First-principles data

Compound  Space group  Case  observed  Method  Remark  Result
germanium ditelluride (GeTe₂)  P2₁/c  at 3 GPa  -  rVV10  -  cell volume per atom 29.9 Å^3/atom
SnSi2  I-4m2  +1% biaxial strain in the (001) plane  -  DFT (LDA)  -  energy relative to the unstrained structure 1.838 meV per atom; average in-plane stress (tensile positive) 1.197 GPa
Nb4 Ti1  R3̄m  -  -  DFT-r2SCAN  -  ρλ product along [001] 7.895 10⁻¹⁶ Ω m²
Al1 In1 S3  R3c  uniaxially strained by -4.5% along [0001]  -  PET-OMat-S (machine-learned potential)  -  average lattice thermal conductivity at room temperature 3.226 W/mK; phonon thermal conductivity perpendicular to the c-axis at room temperature 2.885 W/mK; c-axis phonon thermal conductivity κ_ph at room temperature 3.909 W/mK; mean phonon thermal conductivity κ_ph at room temperature, excluding phonon-isotope scattering 3.232 W/mK
Fe1 Ga2  Fddd  -  -  DFT-PBEsol  -  elastic-constant Debye temperature T_D 434.4 K
Au1 Nb1 Ta1  P4/nmm  in the unit cell of TaNbPd  -  SG4  -  electronic DOS in a window of about ±0.2 eV centered on the Fermi energy 0.675 states/eV per atom
9R copper  -  -  -  RPA@r2SCAN  -  structural energy difference ΔE relative to the fcc phase -4.16 meV per atom
Cu1 La1 S2  P3m1  [0001]–[11̄00] shear strain: +0.75%  -  DFT-HSE06  -  lowest zone-centre optic mode frequency (negative when imaginary) 43.54 cm-1
Sc2ZnGeN4  I-4  +2.4% biaxial strain in the (110) plane  -  DFT-r2SCAN  -  static dielectric constant 12.1
In1 Ir2 Zr1  P4/mmm  -  -  DFT-HSE06  -  cell volume per atom 17.0 Å^3/atom
C2 F6 O3  P1̄  at 1.5 GPa  -  DD-RSH-CAM  -  calculated min. direct gap 12.93 eV
Cu2MnSbS4  I-42m  -  -  DFT-PBEsol  -  electronic DOS in a window of about ±0.4 eV centered on the Fermi energy 0.332 states/eV per atom; spin polarization near the Fermi level 54.36 %; Voigt–Reuss–Hill shear modulus 7.25 GPa; Young's modulus (Voigt–Reuss–Hill average) 21.04 GPa; c11 92.15 GPa; c12 71.10 GPa
SrRuHgH6  R3m  -  -  DFT-HSE06  without LO-TO splitting  highest optical phonon frequency at Γ 1891 cm-1
Ge3 Rh1 Sr1  I4mm  -  -  PET-OMat-S (machine-learned potential)  -  lowest zone-centre optic mode frequency (negative when imaginary) 95.31 cm-1
Ba2Sc2P2N  I4/mmm  -  -  DFT-PBEsol  -  compression modulus 26 GPa
Al3 As2 Ga2 P3  R3m  -  -  GFN1-xTB (tight binding)  -  cell volume per atom 22.1 Å^3/atom
AgCu7  P4/mmm  -  -  HSE12s  -  electronic DOS in a window of about ±0.2 eV centered on the Fermi energy 0.225 states/eV per atom
face-centered cubic iridium  -  (111)-plane biaxial strain: +0.8%  Ir (Fm-3m): product of resistivity and mean free path 3.8 10⁻¹⁶ Ω m² (film, 295 K, by Fuchs' model, Fuchs-Sondheimer fit of resistivity against thickness)  DFT (LDA)  -  electronic DOS in a window of about ±0.2 eV centered on the Fermi energy 0.956 states/eV per atom; mean Fermi speed 7.636 10⁵ m/s; direction-averaged ω_p 10.53 eV; intraband plasma frequency ω_p (E ∥ ab) 10.53 eV; Drude plasma energy ħω_p along the c axis 10.54 eV; orientationally averaged ρλ figure of merit 3.726 10⁻¹⁶ Ω m²
Au3 Ta1  P4/mmm  -  -  vdW-DF3-opt2  -  formation energy from the elements -0.09 eV per atom
K6 O2 S1  P3̄1m  -  -  SevenNet-l3i5 (machine-learned potential)  -  cell volume per atom 30.3 Å^3/atom
Co3 Fe2 Pt1  P4mm  -  -  DFT-HSE06  doubtful: the cell isn't fully relaxed  electronic DOS in a window of about ±0.2 eV centered on the Fermi energy 0.449 states/eV per atom; spin polarization near the Fermi level -49.37 %; largest local spin magnetic moment μ_spin 3.394 Bohr magnetons
Mo2 S1 Se1 Te2  Pm  -  -  optB88-vdW  without LO-TO splitting  highest optical phonon frequency at Γ 392 cm-1
hafnium titanate (HfTiO₄)  I4₁/amd  in the unit cell of HfSiO₄  -  r2SCANh  -  calculated min. direct gap 5.480 eV
F2 Te1 Th1  Pmmn  uniaxially strained by -2.4% along [001]  -  PET-OMat-S (machine-learned potential)  -  lowest zone-centre optic mode frequency (negative when imaginary) 55.92 cm-1